DFT results

TiSn2S3Se3, sheet
functional: HSEsol
calculated band gap: 0.84 eV

MgSnO<sub>3</sub> (space group R32)
functional: DFT-r2SCAN
calculated band gap: 2.95 eV
experiment: MgSnO3 (phase not stated): optical gap 3.38 eV (film, direct allowed, spray-deposited from 1:1 Mg:Sn solution, annealed at 500 C, Tauc plot)

Lu<sub>4</sub>AlNbO<sub>10</sub> (space group Cc)
functional: r2SCAN+D3(BJ)
calculated band gap: 3.94 eV

1T-CrSe<sub>2</sub>
functional: HSEsol
calculated band gap: 0.00 eV
experiment: CrSe2 (1H (trigonal prismatic) monolayer, P63/mmc): band gap 0.75 eV (monolayer, film, nanostructure, scanning tunneling spectroscopy)

Al2BN3 (space group P3m1)
functional: LAK
calculated band gap: 5.25 eV

hexagonal K<sub>3</sub>Sb
functional: DFT-r2SCAN
calculated band gap: 0.93 eV
experiment: band gap 1.1 eV (hexagonal, Na3As type, n-type)

ScAlGaN<sub>3</sub> (space group C2/c)
functional: HSEsol
calculated band gap: 3.26 eV

LaYAl<sub>2</sub>O<sub>6</sub> (space group I-42m)
functional: revTPSS
calculated band gap: 3.67 eV

Ge<sub>3</sub>Si<sub>5</sub>C<sub>4</sub> (space group Pm), under biaxial strain of +2.4% in the (100) plane, other dimensions fixed
functional: DFT-PBE
calculated band gap: 0.00 eV

CuAlO2 (space group R3m), at 1.5 GPa
functional: PBE+D3
calculated band gap: 0.00 eV

Pb2SbBr (space group P3m1)
functional: GLLB-SC
calculated band gap: 0.76 eV

SnZrO<sub>3</sub> (space group Pm-3m), lattice fixed to that of PbZrO<sub>3</sub>
functional: SCAN
calculated band gap: 2.08 eV

Ga<sub>2</sub>AlAs<sub>3</sub> (space group Imm2)
functional: DFT-PBE
calculated band gap: 0.67 eV

Li<sub>3</sub>SrScTe<sub>4</sub> (space group P-43m)
functional: PBE0
calculated band gap: 3.54 eV

In<sub>3</sub>Ga<sub>2</sub>Al<sub>3</sub>P<sub>8</sub> (space group Cm), under biaxial strain of +1.5% in the (001) plane, other dimensions fixed
functional: PBE0@PBE
calculated band gap: 2.74 eV

Na3As-type Na<sub>3</sub>Sb, +3% strain along the [1-100] axis, no transverse cell relaxation
functional: HSE06@PBE
calculated band gap: 0.95 eV
experiment: Na3Sb (hexagonal, Na3As type, P63/mmc): band gap 1.1 eV (n-type)

SnGeSSe (space group Pm)
functional: GW (G0W0 from PBEsol)
calculated band gap: 0.84 eV

Ru<sub>5</sub>Ir (space group R32), under uniaxial strain of -3% in the [11-20] direction
functional: vdW-DF-C09
calculated band gap: 0.00 eV

KScSn<sub>2</sub>O<sub>6</sub> (space group P4/mmm)
functional: DFT-r2SCAN
calculated band gap: 2.32 eV

TiMoRu3Co3 (space group P4mm), at 6 GPa
functional: DFT (LDA)
calculated band gap: 0.00 eV

trigonal YLuAl2O6 (space group P-3m1, no. 164), +1% equibiaxial strain in (0001)
functional: DFT-PBE
calculated band gap: 3.60 eV

η-AuSn<sub>4</sub> (space group Ccce), -0.75% biaxial strain parallel to (010)
functional: DFT (LDA)
calculated band gap: 0.00 eV

RuCoPdSi6 (space group Imm2)
functional: LAK
calculated band gap: 0.00 eV

TiTaO4 (space group P-4m2), at 4.5 GPa
functional: rSCAN
calculated band gap: 0.00 eV